According to r2SCAN, the cesium gold bromide Cs₃Au₂Br (space group No. 71) has a hole mass (harmonic mean over directions) of 1.037 m_e.

According to PET-MAD-S 1.6 (machine-learned potential), AuCu₂SbS₄ (space group No. 121) has an energy of formation of -0.20 eV/atom.

According to r2SCAN, ordered In₀.₈Al₀.₂Sb (space group No. 119) has a calculated band gap of 0.37 eV.

According to Stillinger-Weber (force field), ZnS (space group P3m1) (-1% biaxial strain in the (10-10) plane) has a volume of 19.6 Å³/atom. In experiments on unstrained ZnS (16-layer polytype, P63mc), the volume is 19.78 Å³/atom (diffraction).

At the PET-MAD-S 1.6 (machine-learned potential) level, AlN (space group F-43m) (+4.5% uniaxial strain along [001]) shows a volume of 10.6 Å³/atom. In experiments on unstrained AlN (P63mc), the volume is 10.43 Å³/atom (diffraction).

According to HSE06, YMoGa intermetallic (space group No. 129) has a bulk modulus of 108 GPa.

According to evGW0@r2SCAN, ZnCdSSe (space group Pmc21) has a calculated band gap of 2.54 eV. When Cd0.5Zn0.5S0.5Se0.5 (wurtzite, P63mc) is measured, the band gap is 2.43 eV (film, 300 K, optical transmission).

At the MVS level, ordered PdGe₀.₄Si₀.₆ (space group No. 123) (fixed Ru₅Ge₂Si₃ cell) shows a density of states within about 0.2 eV of the Fermi level of 0.289 states/eV per atom.